Simulation summary

Compound; Symmetry; Functional; Remark; Highest Γ-point phonon frequency [cm^-1]; experiment
wolframite-type scandium orthoniobate; -; r²SCAN+rVV10; without LO-TO splitting; 826; -
K3AsSe3; P213; r²SCAN+rVV10; without LO-TO splitting; 250; -
MgAl2F8; C222; r²SCAN+rVV10; without LO-TO splitting; 702; -
Tl2TiF6; P-3m1; r2SCAN; without LO-TO splitting; 590; -
Cs2LiGaF6; P-3m1; r2SCAN; without LO-TO splitting; 570; -
CsK2Au3Sb2; R-3m; r²SCAN+rVV10; without LO-TO splitting; 191; -
Na2CuSbBr6; R3; r²SCAN+rVV10; without LO-TO splitting; 198; -
LiBO2 (lithium metaborate); Cmc21; r2SCAN; without LO-TO splitting; 1495; -
Ra2SrBr6; P-6; r²SCAN+rVV10; without LO-TO splitting; 143; -
LaP3O9; C2/c; r2SCAN; without LO-TO splitting; 1272; -
scheelite lutetium(III) phosphate; -; r2SCAN; without LO-TO splitting; 1007; LuPO4 (I41/amd): highest zone-centre phonon 1069 cm⁻¹ (single crystal, polarized micro-Raman at room temperature)
Be2ThB2O7; Pmn21; r2SCAN; without LO-TO splitting; 1179; -